Computed values

Formula & Symmetry & measured & Theory & Mean atomic volume [Å3/atom] \\
\hline
langbeinite K$_2$Mg$_2$S$_3$O$_{12}$ & - & volume = 12.84 Å³/atom (diffraction) & r2SCAN meta-GGA & 12.8 \\
α-quartz-type GaAsO4 & P3121 & volume = 13.63 Å³/atom (293 K, diffraction) & r2SCAN+rVV10 & 13.3 \\
PaRbO$_3$ & R$\bar{3}$, #148 & - & r2SCAN meta-GGA & 20.1 \\
PtRb$_2$F$_6$ & P$\bar{3}$m1, #164 & - & r2SCAN meta-GGA & 16.2 \\
Ag$_2$PdRhBa$_4$ & Pm, #6 & - & r2SCAN meta-GGA & 32.6 \\
SnAuLa & P6$_3$mc, #186 & - & r2SCAN+rVV10 & 25.9 \\
O-form P$_2$O$_5$ & - & volume = 12.45 Å³/atom (diffraction) & r2SCAN meta-GGA & 12.7 \\
PdGdSb & P6$_3$mc, #186 & - & r2SCAN meta-GGA & 22.9 \\
Ga$_3$IrMg & Pm$\bar{3}$m, #221 & - & r2SCAN meta-GGA & 15.9 \\
DyCo2B2 & #139 & - & r2SCAN meta-GGA & 11.7 \\
VNa$_3$O$_4$ & Pmn2$_1$, #31 & - & r2SCAN meta-GGA & 14.7 \\
nordenskiöldine (CaSnB$_2$O$_6$) & - & volume = 10.96 Å³/atom (diffraction) & DFT (PBEsol) & 11.0 \\